First-principles data

NiPt in Pm-3m
functional: SevenNet-0 (machine-learned potential)
average volume per atom: 13.3 Å3/atom

Ta5NbC3 in Cm
functional: PET-OMAD-S (machine-learned potential)
average volume per atom: 13.7 Å3/atom

Sr4NiPtCu2P4 in Imm2
functional: r2SCAN+SOC
average volume per atom: 20.8 Å3/atom

NbAuAl in P-6m2
functional: GAM
average volume per atom: 17.0 Å3/atom

Mg6Pd2Zn in P-3m1
functional: PBEsol
average volume per atom: 17.6 Å3/atom

KScS2 in R-3m
functional: PBEsol
average volume per atom: 22.3 Å3/atom
experiment: volume 22.76 Å³/atom (292 K, diffraction)

SrAl2GaSi in I4mm
functional: rev-vdW-DF2
average volume per atom: 20.8 Å3/atom

La2Pd2GeAs in P-6m2, at a pressure of 2 GPa
functional: vdW-DF-cx
average volume per atom: 21.9 Å3/atom

CsCl-type MoAl
functional: PET-OMat-S (machine-learned potential)
average volume per atom: 15.2 Å3/atom

alpha-nitrogen (N)
functional: r2SCAN+D4
average volume per atom: 21.9 Å3/atom

VMoC2 in R3m
functional: BLYP
average volume per atom: 10.2 Å3/atom

BePb2SSe2 in P-3m1
functional: PBEsol
average volume per atom: 22.4 Å3/atom